TPSS run on La2CoO4 in Cmce, #64, relaxed from Cmc2_1 finished: total magnetic moment per atom = 0.18 μB/atom
DFT (PBEsol) run on ordered Sn0.5Ge0.5Bi2Te4, 2D sheet, uniaxially strained by +2% along a shortest lattice vector, transverse dimensions unchanged finished: mean nearest-neighbour distance = 3.026 Å, z_max − z_min of the atomic positions = 10.96 Å, shortest Te–neighbor distance in the first coordination shell = 2.996 Å, distance from Te to its farthest first-shell neighbor = 3.283 Å
DFT (PBEsol) run on MoSi3C4 in P3m1 finished: formation energy from the elements = 0.04 eV per atom
DFT (PBE) run on HTaO3 in R-3 finished: calculated Eg (direct) = 3.067 eV
r2SCAN meta-GGA run on ZrS2, 2D sheet finished: calculated Eg (direct) = 2.034 eV
DFT (PBEsol) run on NbGaC2 in P-3m1, #164 finished: average volume per atom = 12.8 Å³/atom
DFT (PBEsol) run on LuSbBi in C2 finished: ρ_calc = 10.35 g/cm^3, mean nearest-neighbour distance = 3.038 Å, a-axis lattice constant = 6.188 Å, lattice parameter b = 6.073 Å, c-axis length = 17.26 Å, ∠(a, c) of the conventional cell = 90.01 degrees
MACE-MPA-0 (machine-learned potential) run on ZrPtNi2Si4 in Pm, #6 finished: average volume per atom = 14.7 Å³/atom
MACE-MPA-0 (machine-learned potential) run on Al2PbSnO6 in P4/mmm, #123 (remark: without LO-TO splitting) finished: highest Γ-point phonon frequency = 779 1/cm
DFT (PBE) run on TiSi2 in Fm-3m, #225 finished: total magnetic moment per atom = 0.13 μB/atom
DFT (PBE) run on PtP2 in C2/c, #15 (remark: doubtful) finished: Hill shear modulus = 76.07 GPa, Hill-averaged Young's modulus = 191.2 GPa, ν (Hill average) = 0.257, longitudinal wave speed cL in a polycrystal = 5.293 km s⁻¹, polycrystalline shear wave velocity = 3.027 km s⁻¹, Debye temperature from elastic constants = 388.4 K
DFT-LDA run on TiSn3S2Se6 in P3m1, at 1.5 GPa finished: average volume per atom = 22.4 Å³/atom
PET-OMAD-S (machine-learned potential) run on Ni3Sn2Bi2 in C2/m, #12, biaxially strained by +4.5% in the (001) plane, cell otherwise fixed finished: energy relative to the unstrained structure = 40.79 meV atom⁻¹, average in-plane stress (tensile positive) = 6.719 GPa
MACE-MPA-0 (machine-learned potential) run on CrNbCN in R3m finished: formation energy from the elements = -0.48 eV per atom
DFT (PBE) run on Ba4PbZr5O15 in Cmmm, #65 finished: average volume per atom = 15.0 Å³/atom
DFT (PBE) run on Y3CoB7 in Cmcm, #63 finished: total magnetic moment per atom = 0.00 μB/atom
DFT (PBEsol) run on Bi2Te3 in R-3m, #166, biaxially strained by -2.25% in the (0001) plane, cell otherwise fixed (remark: doubtful: the gap is so narrow that the bands may be inverted) finished: hole eff. mass (directional harmonic avg.) = 0.041 m_e [experiment: unstrained Bi2Te3 (R-3m): hole mass 0.21 m_e (300 K)]
DFT (PBEsol) run on ordered Ba0.5Sr0.5ZrO3 in R3m, #160 finished: average volume per atom = 14.4 Å³/atom
DFT (PBE) run on Ca2CuAsO4 in P4/mmm, on the lattice of Ca2CuSbO4 finished: mean nearest-neighbour distance = 2.205 Å, average nearest-neighbor distance at the 4-coordinate As site = 2.083 Å
DFT (PBEsol) run on Heusler MnCo2Si in Fm-3m, #225, 7.5 GPa finished: a-axis lattice constant = 5.507 Å, ρ_calc = 7.990 g/cm^3, mean nearest-neighbour distance = 2.385 Å, shortest Mn–neighbor distance in the first coordination shell = 2.385 Å, distance from Mn to its farthest first-shell neighbor = 2.385 Å, volumetric change = -2.827 % [experiment: MnCo2Si (Fm-3m) at ambient pressure: a = 5.654 Å (bulk)]
DFT (PBEsol) run on Pd3Co3Si2Ge in Pm, #6, +6.75% shear deformation between [001] and [010] finished: average DOS within approximately ±0.2 eV of the Fermi level = 0.798 states/eV per atom, spin polarization P close to the Fermi level = -44.84 %, maximum local spin moment = 1.075 μ_B, energy relative to the unstrained structure = 14.41 meV atom⁻¹, τ = 5.221 GPa
MACE-MPA-0 (machine-learned potential) run on InAl2P3 in P3m1, -1% uniaxial strain along [1-100] finished: energy relative to the unstrained structure = 0.754 meV atom⁻¹, longitudinal stress in uniaxial tension (+) or compression (−) = -1.063 GPa
r2SCAN meta-GGA run on B2 MgAu in Pm-3m, #221 finished: average volume per atom = 17.4 Å³/atom [experiment: volume 17.31 Å³/atom (diffraction)]
EAM (force field) run on Co2Pt2PdNi in C2/m, #12, (001)-plane biaxial strain: -1% finished: average volume per atom = 12.7 Å³/atom
DFT (PBE) run on TiVTe4, 2D sheet finished: work function Φ = 4.69 eV
DFT-LDA run on δ2-MoN, uniaxial strain ε = +0.75% along [0001] (remark: doubtful) finished: energy relative to the unstrained structure = 1.093 meV atom⁻¹
DFT-LDA run on cubic CsPbBr3, (001)-plane biaxial strain: +0.75% finished: effective mass of electrons = 0.17 m_e
r2SCAN+rVV10 run on ordered InP0.25As0.75 in Amm2, #38 finished: B0 = 63 GPa
DFT (PBEsol) run on purple plague (AuAl2) in Fm-3m, +1.6% uniaxial strain along [001], other dimensions held finished: average DOS within approximately ±0.2 eV of the Fermi level = 0.303 states/eV per atom, ⟨vF⟩ = 10.99 10⁵ m/s, energy relative to the unstrained structure = 2.099 meV atom⁻¹, longitudinal stress in uniaxial tension (+) or compression (−) = 2.231 GPa
MACE-MPA-0 (machine-learned potential) run on HfSnO4 in R-3m, #166 finished: average volume per atom = 11.0 Å³/atom
GLLB-SC run on ordered W0.5Mo0.5SSe in P3m1, #156, 2 GPa finished: effective mass of electrons = 0.52 m_e
MACE-MPA-0 (machine-learned potential) run on InBSb2 in R3m, #160 (remark: without LO-TO splitting) finished: highest Γ-point phonon frequency = 459 1/cm